{"compound": "MgGaAlO4 (magnesium gallium aluminum oxide)", "space_group": "Imma", "system": "+1% isotropic strain within the (001) plane", "method": "LDA", "calculated minimum vertical band gap [eV]": 3.421}
{"compound": "zinc-blende hafnium(IV) carbide", "space_group": "F-43m", "system": "+2.4% uniaxial strain parallel to [111]", "method": "AM05", "calculated minimum vertical band gap [eV]": 0.202}
{"compound": "carborundum", "space_group": "P-6m2", "system": "-2% uniaxial strain parallel to [1-100]", "method": "HSE06", "calculated minimum vertical band gap [eV]": 2.788, "experimental value": "unstrained SiC (cubic, F-43m): smallest direct gap 6.0 eV (300 K)"}
{"compound": "CaC2-type barium dioxide", "method": "HSE06", "calculated minimum vertical band gap [eV]": 3.764}
{"compound": "GaAlO3", "space_group": "R3c", "method": "PBE", "calculated minimum vertical band gap [eV]": 3.708, "experimental value": "GaAlO3 (alloy, R-3c): band gap 6.45 eV (film, XPS energy-loss onset)"}
{"compound": "SrCuSb (strontium copper antimonide)", "space_group": "P6_3/mmc", "system": "-1% uniaxial strain parallel to [0001]", "method": "revPBE", "remark": "doubtful: the gap is so narrow that the bands may be crossed or inverted", "calculated minimum vertical band gap [eV]": 0.685}
{"compound": "YGaAlN3 (yttrium gallium aluminum nitride)", "space_group": "P3m1", "system": "at the lattice parameters of YScAlN3", "method": "GW (G0W0@PBE)", "calculated minimum vertical band gap [eV]": 2.326}
{"compound": "NaLiTiMoO6", "space_group": "R3", "method": "GW (G0W0@PBEsol)", "calculated minimum vertical band gap [eV]": 3.856}